Benchmark for Na2Mn(SO4)2·2H2O (P21/c)

Density: calculated: r2SCAN+U 2.77 g/cm³ | experiment: 2.752 g/cm³ (X-ray density)
Formation energy: calculated: r2SCAN+U -1.7 eV/atom | experiment: -732.7 kcal/mol for Na2Mn(SO4)2(H2O)2, or -1.672 eV/atom (formation enthalpy, 298 K)
Volume: calculated: r2SCAN+U 10.37 Å³/atom | experiment: 10.52 Å³/atom (diffraction)